Computed values

[DFT-HSE06] Cs₂CuBrCl₆ (#139): calculated smallest direct gap = 1.545 eV
[DFT-HSE06] Cu₂CdSiS₂Se₂ (#5): calculated smallest direct gap = 1.885 eV, hole mass (harmonic mean over directions) = 0.470 m_e
[HSE06@PBE] LiNaTa₂S₆ (#38): calculated smallest direct gap = 2.681 eV
[B3LYP] InAl₃BAs₅ (#160): calculated smallest direct gap = 0.713 eV
[DFT-PBEsol] CdZnTe₂ (#115), +3% uniaxial strain along [110]: calculated smallest direct gap = 0.741 eV
[DFT-HSE06] Zr₂HfS₂Se₄ (#156), on the lattice of Zr2TiS2Se4: calculated smallest direct gap = 1.661 eV
[sX-LDA] PbSnO2 (Pmmn), on the lattice of BaSnO2: calculated smallest direct gap = 1.234 eV, median energy of the optical transitions = 4.776 eV
[revPBE0] Ac2HfN2S2 (I4/mmm): calculated smallest direct gap = 2.806 eV, median energy of the optical transitions = 7.887 eV
[HSE06+D3(BJ)] C₁₂H₄F₄At₂O₂ (#2): calculated smallest direct gap = 1.865 eV, hole mass (harmonic mean over directions) = 6.295 m_e
[DFT-r2SCAN] Cu₂ZnGa₂S₅ (#8): calculated smallest direct gap = 0.882 eV
[HSE06+D3] C₂H₁₂F₆N₆Ti (#12), -1.2% biaxial strain in the (001) plane: calculated smallest direct gap = 4.407 eV, energy relative to the unstrained cell = 0.689 meV/atom, mean in-plane stress, positive in tension = -0.922 GPa
[DFT (LDA)] MgZn₃O₄ (#26), +4.5% shear strain between [010] and [001]: calculated smallest direct gap = 1.260 eV; vs observed: MgZn3O4 (alloy, P63mc): band gap = 3.83 eV (film, optical absorption)
[GW (G0W0 from PBE)] hexagonal lanthanum oxide, +2% uniaxial strain along [11-20]: calculated smallest direct gap = 5.486 eV; vs observed: La2O3 (C-form, Ia-3): optical gap = 5.6 eV (film, onset of strong absorption, UV absorption edge)
[DFT (LDA)] lonsdaleite (C) (P63/mmc): calculated smallest direct gap = 4.967 eV; vs observed: C (diamond, Fd-3m): smallest direct gap = 7.3 eV
[rSCAN] Zn2BeCd3Se6 (P3m1): calculated smallest direct gap = 1.207 eV
[DFT-HSE06] K₂CdTiO₄ (#82) (remark: doubtful: it relaxed to a cell whose proportions differ from the given one's by over 8%): calculated smallest direct gap = 4.822 eV, hole mass (harmonic mean over directions) = 4.724 m_e